DFT results

Q: What does HSE06@PBE give for a sheet of Sn3S4Se2 (+0.5% biaxial strain in its plane)?
A: The calculated direct band gap is 1.800 eV.

Q: What does DFT-PBE give for Mg5Hg3S4Se4 in R3m, rhombohedral (remark: doubtful: the gap is so narrow that the bands may be crossed or inverted)?
A: The calculated direct band gap is 0.046 eV.

Task: estimate the PBE+rVV10L result for Ge2N2O in Cmc21, orthorhombic (-3.6% biaxial strain in the (100) plane, other dimensions held).
Answer: calculated direct band gap 2.965 eV

Task: estimate the DFT-PBE result for B8N7P in Pm, monoclinic.
Answer: calculated direct band gap 0.516 eV

Q: What does B3PW91 give for PbSiBr6 in C2, monoclinic?
A: The calculated direct band gap is 3.524 eV.

Q: What does PBE0+D3(BJ)-ATM give for Y2ScInN4 (yttrium scandium indium nitride) in Cm, monoclinic (+2% biaxial strain in the (001) plane)?
A: The calculated direct band gap is 3.008 eV.

Task: estimate the DFT-PBE result for TiSiO4 in Cmmm, orthorhombic (+3% biaxial strain in the (001) plane).
Answer: calculated direct band gap 1.199 eV

Task: estimate the PBEsol0 result for cubic SrTiO3 in Pm-3m, cubic.
Answer: calculated direct band gap 4.292 eV
Experimentally, it has a smallest direct gap of 3.75 eV (perovskite, ellipsometry).

Task: estimate the PBE0 result for Ga3Al2As5 (gallium aluminum arsenide) in R3m, rhombohedral.
Answer: calculated direct band gap 2.012 eV
Experiment gives Al0.40Ga0.60As (alloy, F-43m) a band gap of 1.92 eV (film, 296 K, band-edge photoluminescence peak energy, composition by AES).

Q: What does LDA (VWN) give for MgZn5S6 in P3m1 (on the lattice of CdZn5S6)?
A: The calculated direct band gap is 1.979 eV.

Q: What does DFT-PBE give for InGaAl2O6 in R3 (+1.6% biaxial strain in the (0001) plane)?
A: The calculated direct band gap is 2.727 eV.

Q: What does DFT (LDA) give for NbF5 in I4/m (on the lattice of BiF5)?
A: The calculated direct band gap is 4.558 eV.